DFT results

formula; space group; system; method; remark; result; expt.
Ni3Sn-type Ti₃In; -; -; r2SCAN; -; "share of sunlight that a flat surface absorbs 44 %; transmittance of daylight through a film 10 nm thick 25 %; plasmonic quality −ε1/ε2 at 532 nm 0.00; reflectance at 532 nm 50 %"; -
Na₃Co₂SbO₆; C2/m, monoclinic; -; r2SCAN+U+rVV10; -; "density 5.11 g/cm³; energy above competing phases -51 meV/atom"; -
CaMnSnO₄; Pmc2₁, orthorhombic; -; r2SCAN+U; -; bulk modulus 145 GPa; -
Nb₃NiSi₃(2 0 -1); C2/m, monoclinic; spin polarization neglected; r2SCAN; -; work function 4.52 eV; -
GaAlN2; P3m1; -; a model fitted to full electron-phonon transport (PBEsol, on bands fitted to HSE06's); -; best power factor with electrons, as a mean over directions, by a model fitted to full matrix elements 19 μW/(cm K²); -
ThH₂I₂; R-3m, rhombohedral; -; r2SCAN+D4; -; formation energy -1.09 eV per atom; -
AgHgSBr; Pmma, orthorhombic; -; r2SCAN+rVV10; -; volume 26.1 Å³ per atom; volume = 26.49 Å³/atom (diffraction)
K₂Ca₂Ge₂O₇; P-31m, trigonal; -; r2SCAN; -; net magnetic moment 0.00 μB per atom; -
AcN; Fm-3m; -; HSE06; -; volume 20.9 Å³ per atom; -
YCoGe₂; Cmcm, orthorhombic; -; phonons alone in r2SCAN, at 300 K; -; "mean free path of electrons at 300 K 6.6 nm; phonon-limited resistivity at 300 K 21.00 μΩ cm"; -
Sc₄P₃S; Cmmm, orthorhombic; -; r2SCAN+rVV10; -; "width of the hyperbolic range of photon energy 0.00 eV; chroma C* 4; lightness L* 66; redness a* -2; yellowness b* -3; least plasma energy over polarisations 4.11 eV"; -
Sc₂MnH₆; Fm-3m, cubic; -; r2SCAN; "without scattering by electrons or spins; metallic, and in good metals electrons carry most of the heat; the lattice part leaves out scattering by electrons, so may be too high"; "lattice thermal conductivity along a at 300 K by the Boltzmann equation in r2SCAN 22.84 W/(m K); lattice thermal conductivity along b at 300 K by the Boltzmann equation in r2SCAN 22.84 W/(m K); lattice thermal conductivity along c at 300 K by the Boltzmann equation in r2SCAN 22.84 W/(m K); mean lattice thermal conductivity with one isotope of each element at 300 K by the Boltzmann equation in r2SCAN 22.84 W/(m K); lattice thermal conductivity in its best direction at 300 K by the Boltzmann equation in r2SCAN 22.84 W/(m K)"; -